Calculated properties

Formula  Symmetry  System  Theory  Remark  Result  measured
tetragonal KGeO  I4/mmm  -  DFT-LDA  doubtful: it includes the strain energy of another functional's geometry  heat of formation -1.10 eV/atom  -
tetragonal CoPt$_6$In  P4/mmm  +1% biaxial strain in the (001) plane  OFR2  not the ground state  DOS within ~0.2 eV of E$_F$ 1.062 states/eV per atom; electron spin polarization in an energy window around E$_F$ -14.62 %; largest single-site spin moment (m$_{max}$) 2.128 μB; elastic strain energy 2.408 meV/atom; mean in-plane stress σ$_∥$ (positive = tensile) 2.408 GPa  -
orthorhombic SeO$_2$Cl$_2$  Fdd2  at 8 GPa  DD-RSH-CAM  -  calculated E$_{gap}$ 5.06 eV  -
PdAuSb2  P-3m1  -  MACE-MPA-0 (machine-learned potential)  -  heat of formation -0.26 eV/atom  -
orthorhombic Hf$_2$ZrCrN$_4$  Pmmm  -  hybrid DFT (HSE06)  -  minimum optical phonon frequency ω$_{min}$ at the Γ point (imaginary modes negative) 117.5 cm⁻¹  -
orthorhombic CaHfN$_2$  Pmmn  -  DD-r2SCANH  -  calculated lowest direct bandgap 3.170 eV  -
tetragonal RhAu$_8$  I4/mmm  +1.5% uniaxial strain along [001]  DFT (r2SCAN)  -  length of lattice vector a 8.575 Å; length of lattice vector c 4.197 Å; volumetric mass density 18.06 g/cm^3; mean distance to the closest neighbouring atom 2.824 Å; distance from rhodium to the closest atom in its first coordination shell 2.834 Å; longest Rh bond length in the first coordination shell 2.891 Å  -
monoclinic Gd$_2$Sn$_2$O$_7$  C2/m  -  DFT (r2SCAN)  -  magnetization M 1.27 Bohr magnetons per atom  -
orthorhombic Cu$_2$TiSe$_2$Te  Imm2  -  mBJ  doubtful  directionally averaged hole effective mass (harmonic mean) 0.834 m0  -
orthorhombic Ca$_3$PSb  Pmmn  -  DFT (PBEsol)  -  bulk modulus K 44 GPa  -
tetragonal Zn$_2$SiS$_4$  I-42d  -  SevenNet-0 (machine-learned potential)  without LO-TO splitting  maximum zone-center phonon frequency (no LO-TO splitting) 495 cm⁻¹  -
Sn2Cd3S3Se2  R3m  -  SOGGA  -  calculated E$_{gap}$ 0.47 eV  -
La2AsBr2  P-3m1  constrained to the La2PBr2 lattice  SG4  -  DOS within ~0.2 eV of E$_F$ 0.339 states/eV per atom  -
orthorhombic MoPd$_2$Cu  Fmmm  -  DFT (r2SCAN)  -  average volume per atom 14.1 Å³ per atom  -
trigonal Mg$_3$Hg$_5$S$_7$Se  P3m1  -  DFT (PBEsol)  -  calculated E$_{gap}$ 0.00 eV  -
TaRh2  Cmcm  -  DFT (PBEsol)  -  average volume per atom 14.8 Å³ per atom  -
MnCo2Al  Fm-3m  -1.6% biaxial strain in the (110) plane  DFT (r2SCAN)  -  magnetization M 1.02 Bohr magnetons per atom  unstrained MnCo2Al (Fm-3m): saturation moment per atom = 0.99 μB (polycrystal, 5 K, SQUID magnetometry)
Ga4AlInN6  Cmmm  -0.8% uniaxial strain along [001]  hybrid DFT (HSE06)  -  minimum optical phonon frequency ω$_{min}$ at the Γ point (imaginary modes negative) 114.1 cm⁻¹  -
trigonal Ga$_6$Al$_2$Se$_5$S$_3$  P3m1  +3% biaxial strain in the (0001) plane, other dimensions held  r2SCAN+D3(BJ)  -  directionally averaged hole effective mass (harmonic mean) 0.624 m0; elastic strain energy 16.64 meV/atom; mean in-plane stress σ$_∥$ (positive = tensile) 3.696 GPa  -
Ca2ScAuS6  Fm-3m  on the lattice of Ba2ScAuS6  BEEF-vdW  -  calculated E$_{gap}$ 0.00 eV  -
In3Ga4P6As  Cm  -  PET-MAD-S 1.6 (machine-learned potential)  -  minimum optical phonon frequency ω$_{min}$ at the Γ point (imaginary modes negative) 60.16 cm⁻¹  -
trigonal MgCd$_3$SSe$_3$  P3m1  -  DFT (PBEsol)  -  calculated lowest direct bandgap 0.958 eV  -
tetragonal GdAgOSe  P4/nmm  -  SevenNet-l3i5 (machine-learned potential)  without LO-TO splitting  maximum zone-center phonon frequency (no LO-TO splitting) 457 cm⁻¹  -
ZnS  P3m1  -  DFT (r2SCAN)  -  effective mass of electrons 0.20 m0  ZnS (phase not stated): electron mass = 0.27 m_e (300 K, zincblende and wurtzite not distinguished)
hexagonal CoSn$_8$  P-62m  -  DFT (PBEsol)  -  average volume per atom 24.4 Å³ per atom  -
tetragonal CSe$_2$  P4$_2$/mnm  -  PBEsol+D3  -  calculated E$_{gap}$ 2.29 eV  -
monoclinic Y$_4$Ru$_4$Ga  C2/m  -  hybrid DFT (HSE06)  -  average volume per atom 21.3 Å³ per atom  -
hexagonal Mn$_3$Ge  -  +1.5% uniaxial strain along [0001], other dimensions held  MACE-MPA-0 (machine-learned potential)  -  elastic strain energy 1.858 meV/atom; uniaxial stress (tension positive) 3.264 GPa  -
tetragonal UCoGa$_5$  P4/mmm  -  PET-OMat-S (machine-learned potential)  -  average volume per atom 17.4 Å³ per atom  volume = 17.21 Å³/atom (diffraction)
tetragonal Zr$_8$Ru$_3$Zn  P4/mmm  -  MACE-MPA-0 (machine-learned potential)  -  heat of formation -0.36 eV/atom  -
trigonal MnAs$_2$O$_6$  P-31m  -  PBEsol+DMFT  -  maximum dynamically screened moment of a d shell in the paramagnetic state 4.871 μB; highest instantaneous on-site magnetic moment of the d electrons 4.884 μB  -
RaPtCl6  R-3m  +1.5% biaxial strain in the (0001) plane, other dimensions held  DFT (PBEsol)  -  median optical transition energy 5.764 eV; elastic strain energy 0.977 meV/atom; mean in-plane stress σ$_∥$ (positive = tensile) 0.545 GPa  -